First-principles data

Calculations on FePd₃Ni₃Al [P4̄m2] with AM05 yield a computed band gap of 0.00 eV. With WC, we obtain for Cu₄InBi [F4̄3m] a computed band gap of 0.00 eV. With GW (G₀W₀@PBE), we obtain for CuAu-ordered Ga2PAs [P-4m2] a computed band gap of 1.69 eV. Experimentally, GaP0.5As0.5 (alloy, F-43m) has a band gap of 2.05 eV. Calculations on CdMgSSe [P3m1] ((0001) in-plane biaxial strain of +1.5%, no out-of-plane cell relaxation) with revTPSS yield a computed band gap of 1.77 eV. With HSE06@PBE, we obtain for HfZrGe₂O₈ [C2/m] a computed band gap of 3.14 eV. With GW (G₀W₀@PBEsol), we obtain for Ga3P2Sb [I-4m2] (-4.5% biaxial strain in the (110) plane) a computed band gap of 0.81 eV. As measured, Ga3P2Sb (alloy, F-43m) has a band gap of 1.7 eV (film, spectroscopic ellipsometry). With HSE06@PBE, we obtain for Bi₂O₂Se [R3m] a computed band gap of 1.73 eV. With PBEsol0, we obtain for SrCeO₃ [P3m1] ((0001) in-plane biaxial strain of -3%, no out-of-plane cell relaxation) a computed band gap of 4.47 eV. With LDA, we obtain for HfW₃O₈ [P2/m] a computed band gap of 0.00 eV. With PBE, we obtain for HfWC₂ [P4/mmm] (lattice fixed to that of HfTiC₂) a computed band gap of 0.00 eV. With PBE, we obtain for Zr₃Mo₃Si₂ [R32] ((0001) in-plane biaxial strain of +2%, no out-of-plane cell relaxation) a computed band gap of 0.00 eV. Calculations on HfSi [Cmcm] with revTPSS yield a computed band gap of 0.00 eV. With HSE06, we obtain for Cs₂Sn₂Cl₃Br₃ [Pmm2] (-2.4% biaxial strain parallel to (001)) a computed band gap of 1.05 eV. In the lab, unstrained CsSnCl1.5Br1.5 (alloy, Pm-3m) shows a band gap of 2.26 eV (diffuse reflectance). Calculations on Ge₂SiN₄ [P2₁/m] (uniaxially strained by +2% along [001]) with PBE0@PBE yield a computed band gap of 4.74 eV. With PBE0, we obtain for ordered In₀.₅Al₀.₅N [P3m1] (uniaxially strained by +1% along [0001]) a computed band gap of 2.68 eV. In the lab, In0.5Al0.5N (alloy, wurtzite, P63mc) shows an optical gap of 2.56 eV (film, sputtered on sapphire, degenerate n-type 10^20-10^21 cm-3, Burstein-Moss shifted). Calculations on Zr₂HF [P4̄m2] with r2SCAN yield a computed band gap of 0.00 eV. Calculations on a free-standing 2D crystal of Sc₂Se₂Te with HSEsol yield a computed band gap of 1.71 eV. Calculations on Li6NBr3 [C2/m] with GW (G₀W₀@PBE) yield a computed band gap of 3.84 eV. With PBE0, we obtain for Ba2HfTiO6 [P4/mmm] (remark: doubtful: the cells may differ in a second way, such as a distortion that only some of them made, so their differences needn't come from the stated change) a computed band gap of 4.58 eV. In the lab, BaHf0.5Ti0.5O3 (alloy, amorphous) shows an optical gap of 4.6 eV (film, direct allowed transition fit, spectroscopic ellipsometry). Calculations on Ti₂NbN₃ [P3̄m1] ((0001) in-plane biaxial strain of -1.5%, no out-of-plane cell relaxation) with PBE yield a computed band gap of 0.00 eV. With PBE, we obtain for C15 HfW₂ (uniaxially strained by +2% along [111]) a computed band gap of 0.00 eV. Calculations on ordered Sn₀.₇₅Ge₀.₂₅O₂ [C2/m] (+2% biaxial strain parallel to (001)) with HSE06@PBE yield a computed band gap of 2.43 eV. With PBE0, we obtain for BaSb₂O₆ [P3̄1m] (-1.2% biaxial strain parallel to (0001)) a computed band gap of 5.46 eV. With PBE+D3(BJ), we obtain for Sn₃MgO₄ [P4mm] a computed band gap of 0.54 eV.